Computed values

According to DFT (PBEsol), tetragonal Hf₂SnSiO₈ (I4̄m2) (+2% equibiaxial strain in (001)) has a total energy per atom referenced to zero strain of 9.770 meV per atom and a half-trace of the in-plane stress tensor (compression negative) of 6.459 GPa. At the DFT (PBEsol) level, PbSi4CGe4 (R3m) shows an E_form of 0.37 eV per atom. At the revTPSS level, rhombohedral CsLiTaNbO₆ (R3m) (remark: doubtful: it includes the strain energy of another functional's geometry) shows an E_form of -2.41 eV per atom. At the LDA (VWN) level, cubic indium (In) (Im3̄m) shows an electronic density of states near the Fermi level (within about 0.4 eV) of 0.476 states/eV per atom. At the r2SCAN meta-GGA level, monoclinic MnCoFe₂ (C2/m) shows a calculated bandgap of 0.00 eV. According to DFT-LDA, orthorhombic PZT 50/50 (Pb₂ZrTiO₆) (Pmm2) (+2.25% shear deformation between [100] and [001]) (remark: doubtful) has a hole effective mass mh* harmonically averaged over directions of 0.485 m0. At the r2SCAN meta-GGA level, orthorhombic Ca₂In₂O₅ (Pmm2) shows an effective mass of electrons of 0.31 m0. According to GFN1-xTB (tight binding), BC8 tin has a volume of 30.0 Å³/atom. When Sn (I41/amd) is measured, the volume is 27.06 Å³/atom (298 K, diffraction). At the PET-OMat-S+D3(BJ) (machine-learned potential) level, trigonal In₄Te₂SeS (P3m1) shows a bulk modulus B of 28 GPa. At the RPBE level, monoclinic Pt₄Ni₄Ge₃V₅ (Pm) shows an electronic density of states near the Fermi level (within about 0.4 eV) of 0.868 states/eV per atom, a spin polarisation near the Fermi level of 10.57 % and a highest spin moment of any atom of 1.042 μB. At the DFT (PBE) level, trigonal Ti₃CN₂ (P3̄m1) (+1.5% equibiaxial strain in (112̄0)) (remark: doubtful: the k-mesh, or the interpolation on it, may be too coarse) shows an electronic density of states near the Fermi level (within about 0.2 eV) of 0.400 states/eV per atom. At the MACE-MPA-0 (machine-learned potential) level, LiNbO3 (P4mm) (+2.25% shear strain between [001] and [110]) shows a wavenumber of the lowest-lying optical phonon at the Brillouin zone centre (negative if imaginary) of 185.7 cm-1. At the DFT (PBE) level, orthorhombic zirconium titanate (ZrTiO₄) (P2₁2₁2) ((010)-plane biaxial strain: -1.5%, cell clamped out of plane) shows a mean distance to the closest neighbouring atom of 1.954 angstrom, a shortest Zr–X distance (X in the first shell) of 2.020 angstrom and a largest Zr–ligand distance in the first coordination shell of 2.204 angstrom. According to PBE0@PBE, monoclinic GaAlO₃ (Cm) has a calculated bandgap of 5.72 eV. Experimentally, GaAlO3 (alloy, R-3c) has a band gap of 6.45 eV (film, XPS energy-loss onset). According to PBE+D3(BJ), rhombohedral NbSSe (R3m) has an a-axis length of 3.360 angstrom, a cell length c of 18.12 angstrom, a mass per unit volume of 5.736 g/cm3, a mean distance to the closest neighbouring atom of 2.506 angstrom, a shortest S–X distance (X in the first shell) of 2.456 angstrom and a largest S–ligand distance in the first coordination shell of 2.456 angstrom. At the HSE06 hybrid DFT level, trigonal Pb₂FeSe₂Te (P3m1) shows a calculated bandgap of 0.00 eV.